DFT results

* In2AlP3 (I-4m2): r2SCAN+rVV10 bulk modulus 77 GPa
* Y6GaTe3Se2 (C2/m), (11-1) surface: r2SCAN+rVV10 electron work function 2.44 eV
* In7SbSe20(1 0 -1) surface (Cm): r2SCAN+rVV10 (remark: may be polar) surface energy per unit area 0.23 J m⁻²
* orthorhombic SmTiO3: r2SCAN+U calculated density 6.79 g/cc, energy relative to the most stable decomposition products -61 meV/atom
* spinel CdSc2Se4: the study of doping limits (r2SCAN+rVV10, against HSE06's band edges) n-type doping limit below the CBM -0.55 eV, p-type doping limit above the VBM -0.17 eV, min(n-type doping limit below CBM, p-type doping limit above VBM) -0.55 eV
* BaBi2O5 (Cmcm): DFT-r2SCAN calculated density 7.44 g/cc, energy relative to the most stable decomposition products 78 meV/atom, cohesive energy per atom 4.16 eV atom⁻¹, density of states at the Fermi level 0.06 per eV per atom
* Ti8N5 (P-4m2), element: Ti: DFT-r2SCAN Ti EFG Vzz 4.86 10²¹ V/m², EFG asymmetry parameter η at Ti 0.77, ⁴⁹Ti quadrupole coupling constant 29.05 MHz, frequency of ⁴⁹Ti's highest NQR line 5.91 MHz
* ErMo2Al4(1 1 0) surface (I4/mmm): DFT-r2SCAN surface energy per unit area 1.85 J m⁻²
* Sc3Hf2Sb3(10-12) surface (P6_3/mcm): DFT-r2SCAN surface energy per unit area 1.29 J m⁻²
* Y2Zr2N3 (C2/m), V_{N}[0], N-rich: DFT-r2SCAN energy of formation 4.11 eV
* MnCo10B3 (Fm-3m): DFT-r2SCAN modulus of rigidity 94 GPa, Young's modulus (Y) 246 GPa
* Zr5O2N4 (C2/m), nonmagnetic calculation: DFT-r2SCAN ΔHf -2.22 eV atom⁻¹
* Cu3InSb2 (Cmcm): r2SCAN+rVV10 magnetic moment per atom 0.00 μB/atom
* K2GeF6 (potassium hexafluorogermanate) (P6_3mc): DFT-r2SCAN ΔHf -3.00 eV atom⁻¹; vs experiment: K2GeF6 (P-3m1): formation enthalpy -2603 kJ/mol (at 298 K, by solution calorimetry)
* stannite-type silver zinc tin sulfide: a fit to the RPA's screening (on r2SCAN's bands) inverse screening radius 1.24 Å⁻¹
* PdSe2O5 (C2/c): r2SCAN+rVV10 calculated density 4.98 g/cc, energy relative to the most stable decomposition products -9 meV/atom, cohesive energy per atom 3.74 eV atom⁻¹
* FeNbTe3(1 0 0) surface (P2_1/m): r2SCAN+rVV10 electron work function 4.80 eV
* NiZnSn (F-43m), H_{i}: DFT-r2SCAN H–host binding energy for a single guest atom -0.48 eV, relaxation volume of one H interstitial 3.6 Å3, change in total magnetization of the cell upon insertion of one H atom 0.00 Bohr magnetons
* Hf2Pb (I4/mcm): DFT-r2SCAN calculated density 13.57 g/cc, energy relative to the most stable decomposition products 91 meV/atom, cohesive energy per atom 5.21 eV atom⁻¹, density of states at the Fermi level 0.38 per eV per atom
* La2C2Se(2 0 1) surface (C2/c): DFT-r2SCAN surface energy per unit area 0.80 J m⁻²
* ordered In0.75Al0.25 (R-3m): DFT-r2SCAN magnetic moment per atom 0.00 μB/atom
* Pd8Se (I4/mmm): DFT-r2SCAN bulk modulus 171 GPa
* KCo2Se3 (P21/m): DFT-r2SCAN volume per atom 22.0 A^3/atom
* Li2Ca6Tl (P-62m): DFT-r2SCAN (remark: the magnetic order is undecided) maximum local magnetic moment 0.06 Bohr magnetons, μ0M 0.03 T, magnitude of the spin polarization at the Fermi level 32 %
* Ti6Ir7Al16 (Fm-3m): DFT-r2SCAN calculated density 7.78 g/cc, energy relative to the most stable decomposition products 33 meV/atom, cohesive energy per atom 5.51 eV atom⁻¹, density of states at the Fermi level 0.57 per eV per atom
* CoNi3Si4(0 1 2) surface (P2_1/m), nonmagnetic calculation: DFT-r2SCAN surface energy per unit area 1.83 J m⁻²
* Ca2Pt4Zn3(1 1 0) surface (Cmce): DFT-r2SCAN electron work function 3.93 eV
* PtSi3P2 (P1): DFT-r2SCAN computed lowest direct bandgap 1.17 eV
* PtCu2Zn (P4/mmm), (212) surface: DFT-r2SCAN surface energy per unit area 1.71 J m⁻²
* Lu4AsS3 (I4/mmm): r2SCAN+rVV10 volume per atom 20.0 A^3/atom
* chalcopyrite CaGeN2(1 1 0) surface: r2SCAN+rVV10 surface energy per unit area 1.66 J m⁻²
* wurtzite-derived Mg2SbN3: HSE06+D3 computed band gap 2.90 eV